First-principles data

When Cs1 F4 Sc1 (I-4m2) is calculated with DFT (LDA) (remark: without LO-TO splitting), the highest zone-center phonon frequency is 604 cm⁻¹.
We ran DFT-PBEsol on MgCu2-type CaAl2 and found that its volume is 20.9 Å³ per atom. Experiment gives it a volume of 21.49 Å³/atom (diffraction).